Mg3Zn2Se5 (I-4m2) was studied in r2SCAN+D3(BJ), where its total (electronic + ionic) dielectric constant equals 7.6.
When KInMo2O8 (Pnma) is measured, the volume is 15.81 Å³/atom (diffraction). KInMo2O8 (#164) was studied in HSE06, where its volume equals 18.2 Å3/atom.
Within EAM (force field), MoNi3 (#223) (remark: without LO-TO splitting) is found to have a highest Γ-point phonon frequency of 349 cm^-1.
calcium metatantalate (CaTa2O6) (#123) was studied in GAM, where its formation energy per atom equals -2.54 eV/atom.
Within TM, Sc3CoAl3Ge2 (#189) is found to have a computed band gap E_g of 0.00 eV.
In the lab, unstrained AgGaTe2 (I-42d) shows a volume of 29.51 Å³/atom (diffraction). Within HSE06, chalcopyrite silver gallium telluride (+1.5% (110) biaxial strain) is found to have a volume of 31.5 Å3/atom.
Within r2SCAN+rVV10, CoAlGe (P4/nmm) (-1% biaxial strain in the (110) plane) is found to have a computed band gap E_g of 0.00 eV.
η-Ti3N2 (R-3m) was studied in LDA, where its DOS near E_F (about ±0.2 eV) equals 0.553 states/eV per atom.
Within HSE06+D3, InAlTe3 (#11) (remark: without LO-TO splitting) is found to have a highest Γ-point phonon frequency of 401 cm^-1.
RbCsAuBi (Ama2) was studied in PBEsol, where its Θ_D (elastic) equals 84.58 K.
Within SevenNet-l3i5 (machine-learned potential), YRh2Zn3 (P6/mmm) (remark: without LO-TO splitting) is found to have a highest Γ-point phonon frequency of 248 cm^-1.
Ga4NP2As (#121) was studied in HSE06, where its computed direct band gap equals 1.514 eV.
Na2AgPO4 (I-42m) was studied in MACE-MPA-0 (machine-learned potential), where its C44 equals 22.77 GPa, its polycrystalline Poisson's ratio ν (Hill average) equals 0.365, its longitudinal sound velocity v_l (polycrystalline) equals 4.784 km s⁻¹, its polycrystalline transverse sound velocity equals 2.208 km s⁻¹ and its Θ_D (elastic) equals 305.7 K.
CaCuRuGe2 (#119) was studied in PET-OMat-S (machine-learned potential) (remark: without LO-TO splitting), where its highest Γ-point phonon frequency equals 246 cm^-1.
Within TPSS, Ag2SnSTeSe (#9) (remark: doubtful: the gap is so narrow that the bands may be crossed or inverted) is found to have a computed band gap E_g of 0.07 eV.
RuAl2 (I4/mmm) (-1.5% uniaxial strain along [110]) was studied in MACE-MPA-0 (machine-learned potential), where its volume equals 13.7 Å3/atom.
Within PBEsol, Au2SbAsS4 (P1) is found to have a formation energy per atom of -0.08 eV/atom.
Sc2MoAl2Ga (#12) was studied in PBEsol, where its computed band gap E_g equals 0.00 eV.
Experimentally, SrZn2P2 (P-3m1) has a highest zone-centre phonon of 313 cm⁻¹ (film, Raman). Within PBEsol, SrZn2P2 (#164) (at a pressure of 6 GPa) (remark: without LO-TO splitting) is found to have a highest Γ-point phonon frequency of 325 cm^-1.
Sr2CaAl (#99) was studied in PBEsol+D3(BJ) (remark: doubtful), where its ⟨v_F⟩ equals 2.821 10⁵ m/s.
KIF2 (#194) ((10-10) plane strained biaxially by +3%, remaining dimensions unchanged) was studied in HSE06, where its computed direct band gap equals 3.048 eV, its energy relative to the unstrained structure equals 5.418 meV/atom and its average of the two in-plane principal stresses (tension taken as positive) equals 1.003 GPa.
Within r2SCAN, Hf4RhAu (#123) is found to have a lattice constant a of 3.239 angstrom, a c-axis lattice parameter of 11.15 angstrom, a D_calc of 14.40 g/cc, a ⟨d_NN⟩ of 2.894 angstrom and an average distance between Au and its 12 nearest neighbours of 3.057 angstrom.
CaGa2SiP2N2 (#42) was studied in PBEsol, where its formation energy per atom equals -0.52 eV/atom.
Pb2Sn4TeSe5 (C2) was studied in r2SCAN, where its formation energy per atom equals -0.47 eV/atom.